EuRu4P12 (Im-3): calculated and measured properties

Curie temperature: expt.: 17.8 K (filled skutterudite, single crystal, resistivity derivative) | calculated: r2SCAN+U 13 K
Net moment: expt.: 0.253 μB (saturation moment per atom, filled skutterudite, 5 K, at 5 T, only about 60% of Eu orders, impurity phases suspected); 0.35 μB (saturation moment per atom, filled skutterudite, single crystal, 2 K, near saturation at 0.3 T) | calculated: r²SCAN 0.398 μB/atom; HSE06 0.399 μB/atom; PBE+U 0.406 μB/atom; LDA 0.391 μB/atom
Lattice constant a: expt.: 8.041 Å (X-ray diffraction) | calculated: LDA 7.971 Å; PBE+U 8.099 Å
Curie-Weiss temperature: expt.: 18 K (filled skutterudite) | calculated: r2SCAN+U 17 K